Computed values

[HSE06 hybrid DFT] LaRhNiSnAs (P4/nmm), neutral vacant arsenic site, 30-atom cell: average DOS within approximately ±0.4 eV of the Fermi level = 0.452 states/eV per atom
[HSE06+D3(BJ)] 1T-TiS2 (P-3m1), Br substituting for S, 12.5% Br: computed max. energy gap near E_F = 0.434 eV; vs experiment: undoped TiS2 (C6, P-3m1): optical gap = 0.7 eV (298 K, Ti1+xS2, x near 0)
[HSE06 hybrid DFT] ErPd2Si2 (I4/mmm): total magnetic moment per atom = 0.60 Bohr magnetons per atom; vs experiment: saturation moment per atom = 1.52 μB (single crystal, in a saturating field, along c, 1.8 K, vibrating-sample magnetometry at 120 kOe along the easy c axis)
[DFT-LDA] InAl5P6 (C222), neutral indium antisite on the phosphorus site (next to 4 Al), 24-atom cell, from the pure elements (remark: doubtful: it includes the strain energy of another functional's geometry): formation energy E_f = 3.62 eV
[r2SCAN meta-GGA] MgHgS2 (Cm), (010) surface, 6.2 Å film: E_vac − E_CBM = 3.92 eV
[SG4] Ti4O5 (I4/m), indium atom occupying a titanium lattice site, 1 in 16: average DOS within approximately ±0.4 eV of the Fermi level = 0.430 states/eV per atom
[vdW-DF2] KBiSe2 (R3m), neutral vacant selenium site (site 1 of 2), 28-atom cell, from the pure elements: formation energy E_f = 2.08 eV
[SG4] WPt5(10-10) slab (R32), 8.3 Å film (remark: doubtful: it includes the strain energy of another functional's geometry): surface energy = 2.56 J/m²
[GGA-PBEsol] silver aluminium telluride (P2_1/c): CBM effective mass = 0.11 m0
[GGA-PBEsol] In2AlPAs2 (P3m1), neutral P vacancy (next to 3 Al and 1 In), 48-atom cell (remark: doubtful): total spin moment per cell = 0.048 Bohr magnetons, maximum local spin moment = 0.003 Bohr magnetons
[PET-OMat-S (machine-learned potential)] Al5NP3As(100) slab (Imm2), 5.6 Å film: surface energy = 0.88 J/m²
[r2SCAN+SOC] anti-CdI2-type tantalum hemicarbide, lead atom occupying a tantalum lattice site, 1 in 18 (remark: doubtful: it includes the strain energy of another functional's geometry): energy of substitution = 5.27 eV